First-principles data

r2SCAN+rVV10 gives Ga1 Sc1 Se1 Te2 (space group R$\bar{3}$m) a volume of 26.9 Å³/atom. LDA predicts that HfNb2Mo3 (space group Cmmm) has a volume of 16.4 Å³/atom. r²SCAN gives CaC2-type barium peroxide (under uniaxial strain of +0.75% in the [110] direction) a volume of 16.7 Å³/atom. Experiment gives unstrained BaO2 (I4/mmm) a volume of 16.52 Å³/atom (diffraction). r²SCAN gives rock salt magnesium selenide (space group Fm$\bar{3}$m) ((110) biaxial strain, ε = +1.5%) a volume of 20.8 Å³/atom.